Computed values

At the GFN1-xTB (tight binding) level, SiC (C2) shows a density of states within about 0.4 eV of the Fermi level of 0.205 states/eV per atom.
According to LAK, Hg incorporated on the Al sublattice (next to 4 N) in trigonal Ga2Al2N3As (P3m1, trigonal) (1 out of 8) has a density of states within about 0.4 eV of the Fermi level of 0.068 states/eV per atom.
At the DFT (PBE) level, Si substituting for Al in AgPdAl2 (Fm-3m) (12.5% Si) shows a density of states within about 0.4 eV of the Fermi level of 0.252 states/eV per atom.
According to r2SCAN meta-GGA, As incorporated on the Si sublattice (site 1 of 4) in monoclinic ordered TiSi0.5Ge0.5 (Pm, monoclinic) (1 out of 8) has a density of states within about 0.4 eV of the Fermi level of 0.539 states/eV per atom.
According to PBE+D3(BJ), a neutral Se-site vacancy in hexagonal ZrSSe (P-6m2, hexagonal) (calculated in a cell of 24 atoms) has a density of states within about 0.4 eV of the Fermi level of 0.389 states/eV per atom.
At the DFT-LDA level, neutral antisite C on the Mo sublattice in rhombohedral MoSiC2 (R3m, rhombohedral) (calculated in a cell of 28 atoms) shows a density of states within about 0.4 eV of the Fermi level of 0.418 states/eV per atom.
At the RPBE level, trigonal VZrTiN3 (P3m1, trigonal) shows a density of states within about 0.4 eV of the Fermi level of 0.520 states/eV per atom.
According to DFT (PBE), W incorporated on the Hf sublattice in rock-salt HfN (x_W = 6.25%) has a density of states within about 0.4 eV of the Fermi level of 0.296 states/eV per atom.
At the r2SCAN meta-GGA level, a neutral Ta-site vacancy in trigonal TaWC (P3m1, trigonal) (calculated in a cell of 27 atoms) shows a density of states within about 0.4 eV of the Fermi level of 0.413 states/eV per atom.
At the DFT (PBEsol) level, Nb incorporated on the Re sublattice (12-fold site) in orthorhombic Re3N (Amm2, orthorhombic) ((11-20)-oriented, in-plane biaxial strain of +3%, 1 of 24 sites doped) shows a density of states within about 0.4 eV of the Fermi level of 0.489 states/eV per atom.
At the DFT-LDA level, Si incorporated on the As sublattice (next to 4 In) in trigonal In2GaAs2Sb (P3m1, trigonal) (1 out of 8) shows a density of states within about 0.4 eV of the Fermi level of 0.136 states/eV per atom.
According to AM05, Al incorporated on the Si sublattice in tetragonal TaSiAs (P4/nmm, tetragonal) (1 out of 8) has a density of states within about 0.4 eV of the Fermi level of 0.239 states/eV per atom.
At the DFT-LDA level, rhombohedral ordered In0.5Ga0.5As0.25Sb0.75 (R3m, rhombohedral) shows a density of states within about 0.4 eV of the Fermi level of 0.086 states/eV per atom.
According to PW91, fcc Ni has a density of states within about 0.4 eV of the Fermi level of 1.464 states/eV per atom, a spin polarisation near the Fermi level of -70.14 % and a largest spin moment on one atom of 0.644 μB. In experiments on it, the ordered moment is 0.6 μB (for Ni, reduced to saturation at 0 K).
According to LAK, Te3Se (Im-3m) has a density of states within about 0.4 eV of the Fermi level of 0.558 states/eV per atom.
At the DFT (PBE) level, WMoSi4 (P21/m) shows a density of states within about 0.4 eV of the Fermi level of 0.120 states/eV per atom.